DFT results

## Ru11Mo in Pmm2, +1% axial strain in the [100] direction
MS2 results
atomic volume: 13 Å3/atom

## cubic calcium titanium oxide in Pm-3m, pressure: 8 GPa
MACE-MPA-0 (machine-learned potential) results
atomic volume: 11 Å3/atom
expt.: CaTiO3 (Pnma) at ambient pressure: volume 11.17 Å³/atom (298 K, diffraction)

## Mg4Ag3Au in Im-3m, under biaxial strain of -1.5% in the (001) plane
EAM (force field) results
atomic volume: 20 Å3/atom

## ordered Mg0.2Cd0.8O in R-3m
DFT (PBE) results
atomic volume: 13 Å3/atom

## Fe2GeS4 in Fd-3m, -1.6% biaxial strain in the (001) plane
DFT (PBEsol) results
atomic volume: 16 Å3/atom

## Cd3In in Pm-3m
DFT (LDA) results
atomic volume: 21 Å3/atom

## Sc2Ge2Te5 in P-3m1
rVV10 results
atomic volume: 30 Å3/atom

## CGeSi4 in Imm2, +3% axial strain in the [100] direction
DFT (PBEsol) results
atomic volume: 17 Å3/atom

## ordered FeSn0.5Si0.5 in P-6m2, pressure: 3 GPa
CHGNet 0.3.0 (machine-learned potential) results
atomic volume: 15 Å3/atom

## PbBi in P4/mmm
DFT (PBE) results
atomic volume: 32 Å3/atom

## KLaTi2O6 in Amm2
DFT (PBE) results
atomic volume: 12 Å3/atom

## NiAs-type titanium monoantimonide in P6_3/mmc
PET-OMat-S (machine-learned potential) results
atomic volume: 22 Å3/atom
expt.: volume 22.91 Å³/atom (diffraction)

## In3P2As in P3m1
revTPSS results
atomic volume: 27 Å3/atom

## Hf2TiSiO8 in I-4m2, +1.2% axial strain in the [110] direction
AM05 results
atomic volume: 11 Å3/atom

## Al3GaO6 in R3, +2% biaxial strain in the (0001) plane
PET-OMat-S (machine-learned potential) results
atomic volume: 9 Å3/atom

## LuScSi2O7 in C2
SevenNet-0+D3(BJ) (machine-learned potential) results
atomic volume: 12 Å3/atom